1. ZnAl$_3$ (space group C2/m): r²SCAN bulk modulus 91 GPa
2. Ba$_2$Rh(001) surface (space group P4$_2$/mnm), 11.4 Å slab: r²SCAN+SOC surface energy 0.51 J/m2
3. Sn$_4$Ge$_3$Si$_5$ (space group Pm), Bi-on-Sn substitution (next to 2 Si and 2 Sn), sublattice concentration 1/8: HSE06 theoretical gap between filled and empty levels 0.000 eV
4. ZnCN$_2$ (space group I$\bar{4}$2d): HSE06 theoretical band gap 4.86 eV [measured: band gap = 4.32 eV (indirect gap)]
5. Hf3Ir3Co3Al2In (space group Imm2): r²SCAN+rVV10 magnetic moment 0.25 μB/atom
6. CuIn$_2$S$_2$Se$_2$ (space group C2), neutral S vacancy, 35-atom supercell: HSE06 density of states within about 0.4 eV of the Fermi level 0.461 states/eV per atom
7. ZrMn$_6$AlIn$_3$Sn$_2$ (space group P$\bar{6}$m2): r²SCAN magnetic moment 1.63 μB/atom
8. SrSn$_2$Te$_3$ (space group C2/m), S-on-Te substitution (site 1 of 2), sublattice concentration 1/15: optB86b-vdW (remark: doubtful: it includes the strain energy of another functional's geometry) substitution energy -0.47 eV
9. Fe13Sn2Ge (space group P4/mmm): r²SCAN volume 12.9 Å³/atom
10. PdAg$_8$ (space group I4/mmm), neutral interstitial Ag, 27-atom supercell: LDA (remark: doubtful) density of states within about 0.4 eV of the Fermi level 0.232 states/eV per atom
11. Co$_3$AuSb$_{12}$ (space group R$\bar{3}$), neutral antisite Au on the Sb sublattice (next to 2 Co), 32-atom simulation cell, with respect to the elemental phases: LDA (remark: doubtful: it includes the strain energy of another functional's geometry) formation energy 1.03 eV
12. Zr$_2$Ti$_3$C$_5$ (space group R$\bar{3}$m), neutral O in an interstitial position, 40-atom simulation cell, with respect to the elemental phases: HSE06 (remark: doubtful: it includes the strain energy of another functional's geometry) formation energy 1.08 eV
13. BaCa$_3$Al$_8$ (space group R3m), neutral Al vacancy (site 3 of 4), 48-atom supercell: HSE06 density of states within about 0.4 eV of the Fermi level 0.424 states/eV per atom
14. Ba$_2$SeTe (space group R$\bar{3}$m), Cl-on-Te substitution, sublattice concentration 1/7: r²SCAN lattice constant a 4.804 Å, lattice constant c 23.69 Å, mean distance from the doped site to its 6 nearest neighbours 3.477 Å, change in volume per atom -1.949 %
15. RuIr6Ga (space group P4/mmm), neutral Ru vacancy, 32-atom cell, from the pure elements: rev-vdW-DF2 (remark: doubtful: it includes the strain energy of another functional's geometry) formation energy 2.83 eV
16. Al5AsSb4 (space group Imm2): r²SCAN lattice constant a 4.300 Å, lattice constant b 21.50 Å, lattice constant c 6.066 Å